PBE gives Al8P3As5 in Cm (Cm order with 54% unlike pairs) an average volume per atom of 22.5 Å3/atom.
EAM (force field) gives D022 TiAl3 in I4/mmm (-1.6% uniaxial strain along [110]) (remark: doubtful: it relaxed to a cell whose proportions differ from the given one's by over 8%) a lowest q = 0 optical phonon frequency ν_opt (minus sign if imaginary) of 157.9 cm-1.
PW91 gives cubic Li₃Ag in Fm3̄m a calculated bandgap of 0.00 eV.
PBE+D3(BJ) predicts that Sb2Te3 in R-3m (+4.5% uniaxial strain along [11-20], other dimensions held) (remark: without LO-TO splitting) has a highest optical phonon frequency at Γ of 160 cm-1. When unstrained Sb2Te3 (rhombohedral, R-3m) is measured, the highest zone-centre phonon is 165 cm⁻¹ (Raman spectroscopy).
PBEsol gives trigonal Pb₃HfZrSnO₉ in P3m1 a calculated density of 9.038 g/cm³, an avg. NN distance r_NN of 2.116 angstrom, a unit cell dimension a of 5.817 angstrom, a lattice parameter c of 7.234 angstrom and a mean Sn-site bond distance (CN = 6) of 2.068 angstrom.
PW91 predicts that cubic TmAu in Pm3̄m (keeping the TmHg lattice) (remark: doubtful: the average over energy may be far from the value at the Fermi level itself, and can even change the other way) has an electronic DOS in a window of about ±0.2 eV centered on the Fermi energy of 4.233 states/eV per atom, an average v_F of 1.215 10⁵ m/s and an electron spin polarization in an energy window around E_F of -82.96 %.
PBE gives a 2D sheet of TaWSe₄ an electronic DOS in a window of about ±0.2 eV centered on the Fermi energy of 0.544 states/eV per atom.
r2SCAN predicts that tetragonal In₂AlAs₂Sb in I4̄m2 (remark: without LO-TO splitting) has a highest optical phonon frequency at Γ of 331 cm-1.
MACE-MPA-0 (machine-learned potential) gives hexagonal In₂GaAlO₆ in P6̄m2 a bulk modulus K of 168 GPa.
PBE predicts that tetragonal PbZnH₄ in P4/mmm has a calculated density of 6.855 g/cm³, an avg. NN distance r_NN of 2.135 angstrom, a unit cell dimension a of 3.542 angstrom, a lattice parameter c of 5.342 angstrom and a mean Zn-site bond distance (CN = 8) of 2.090 angstrom.
vdW-DF predicts that α-SnO in P4/nmm (-2% biaxial strain in the (001) plane) (remark: doubtful: it relaxed to a cell whose proportions differ from the given one's by over 8%) has an average volume per atom of 20.9 Å3/atom. Experiment gives unstrained SnO (P4/nmm) a volume of 18.13 Å³/atom (296 K, diffraction).
SevenNet-0 (machine-learned potential) predicts that orthorhombic TiIr₃O₈ in Cmmm (uniaxial strain ε = +2% along [001]) has an average volume per atom of 11.0 Å3/atom.
PBE+D3(BJ) predicts that GaP in F-43m (on the lattice of InP) has a longitudinal sound velocity v_l (polycrystalline) of 4.754 km s⁻¹, a S-wave velocity of the polycrystalline material of 3.357 km s⁻¹ and a Debye temperature from elastic constants of 368.5 K. As measured, unstrained GaP (zincblende, F-43m) has a Debye temperature of 450 K.
PBEsol predicts that tetragonal Al₅P₂As₃ in I4̄m2 (uniaxially strained by +2% along [100], zero transverse strain) has an E_strain of 3.689 meV/atom and a uniaxial stress (+ tensile, − compressive) of 2.726 GPa.
MACE-MPA-0 (machine-learned potential) predicts that monoclinic HfTi₂IrSi₄ in Pm (remark: without LO-TO splitting) has a highest optical phonon frequency at Γ of 354 cm-1.
PET-OMAD-S (machine-learned potential) predicts that Sn3Si5C4Ge4 in P3m1 (at 5 GPa) has an average volume per atom of 16.6 Å3/atom.
r2SCAN gives orthorhombic TaNbAsP in Imm2 (remark: doubtful: the average over energy may be far from the value at the Fermi level itself, and can even change the other way) an electronic DOS in a window of about ±0.2 eV centered on the Fermi energy of 0.147 states/eV per atom.
r2SCAN gives monoclinic Zr₆C₅ in C2/m an electronic DOS in a window of about ±0.4 eV centered on the Fermi energy of 0.250 states/eV per atom.
SevenNet-l3i5 (machine-learned potential) gives cubic perovskite lead metastannate (pressurized to 9 GPa) (remark: without LO-TO splitting) a highest optical phonon frequency at Γ of 710 cm-1.
PBE predicts that monoclinic Sc₄InGaN₆ in C2/m has an average volume per atom of 11.5 Å3/atom.
PBEsol gives orthorhombic Ni₅AuZn₆ in Pmmm (remark: without LO-TO splitting) a highest optical phonon frequency at Γ of 254 cm-1.
r²SCAN+rVV10 predicts that Fe2Co4InAl in R-3m has a calculated bandgap of 0.00 eV.
PBEsol gives rhombohedral Ca₂ZrTiO₆ in R3m an electron band mass of 1.07 mₑ.
PET-OMat-S (machine-learned potential) gives α-LiMgP (uniaxial strain ε = +0.5% along [110]) an average volume per atom of 18.1 Å3/atom.